crystal; space group; system; functional; remark; result; measured
corundum-type In2O3; R-3c; [1-100], [0001] shear strain component = +4.5%; r2SCAN meta-GGA; -; "energy relative to the unstrained structure 5.274 meV atom⁻¹; shearing stress 2.914 GPa"; -
rhombohedral NaNbO3; R3c; -; HSE06@PBE; -; calculated min. direct gap 4.784 eV; NaNbO3 (Pbcm): smallest direct gap 4.45 eV (295 K, spectroscopic ellipsometry)
ZnSnN2; Pmc2_1; -; HSE03; -; calculated band gap E_g 1.1 eV; -
ordered WS1.5Te0.5; Pmc2_1; -3.6% axial strain in the [100] direction; PBE+D3(BJ); -; low-frequency dielectric constant 14; -
PtCoSi; P6_3/mmc; -; SevenNet-l3i5 (machine-learned potential); -; "Hill-averaged shear modulus G_H 54.17 GPa; VRH Young's modulus 152.4 GPa; elastic stiffness coefficient c11 361.2 GPa; elastic stiffness coefficient c12 272.4 GPa; elastic stiffness coefficient c13 222.3 GPa; elastic stiffness coefficient c33 323.1 GPa"; -
ordered TlCl0.5I0.5; Amm2; -3% axial strain in the [100] direction; GLLB-SC; -; electron effective mass m* 0.39 m_0; -
Li2InAs; P6_3/mmc; under 2 GPa pressure; DFT (PBE); -; electronic density of states near the Fermi level (within about 0.2 eV) 0.392 states/eV per atom; -
Re2MoO9; Cmmm; -; RPBE; doubtful: it includes the strain energy of another functional's geometry; E_f -1.6 eV per atom; -